Calculated properties

Compound; Symmetry; System; Functional; Remark; Result; measured
lithium niobite (LiNbO2); -; +1% (10-10) biaxial strain; PBEsol; -; volume 10 Å³ per atom; unstrained LiNbO2 (P63/mmc): volume 9.66 Å³/atom (diffraction)
HfTa3Nb4; P4/mmm; -; HISS; -; density of states within about 0.2 eV of the Fermi level 1.184 states/eV per atom; -
Mg3S2Te; Cmc21; -; r2SCAN; -; "highest zone-centre vibration of the computed cell 340.2 cm⁻¹; energy of mixing from MgTe and MgS in the P63mc structure 21.33 meV/atom"; -
AlI6In2Rb; R3; -; r2SCAN; without LO-TO splitting; highest zone-center phonon frequency 212 cm⁻¹; -
ordered Sc0.5In0.25Al0.25N; P2/m; uniaxial strain ε = +1.2% along [100]; HSE06; -; calculated smallest direct gap 2.728 eV; -
BaCl4Fr2; I4/mmm; -; PBEsol; -; formation energy -2.2 eV per atom; -
K2ThSb2; P-3m1; -; HSE06; -; elastic Debye temperature 160.1 K; -
Cl3Mg3P; Pm-3m; -; PBEsol+D3(BJ)+SOC; doubtful; hole mass (harmonic mean over directions) 0.655 m_e; -
Lu3MgO; Pm-3m; at the lattice parameters of MgLa3O; HSE06; -; density of states within about 0.2 eV of the Fermi level 0.648 states/eV per atom; -
Co3Pt2; R-3m; at the lattice parameters of Pt2Cu3; MACE-MPA-0 (machine-learned potential); -; lowest optical phonon at the zone centre (negative if imaginary) 51.62 cm⁻¹; -
AlCa4Co3O10; Cm; -; HSEsol; -; largest spin moment on one atom 2.948 μB; -
F6HgSn; R-3; at the lattice parameters of HgPbF6; HSE06+BSE; -; "binding energy of the lowest direct exciton 1.591 eV; refractive index at 589 nm with excitons 1.621"; -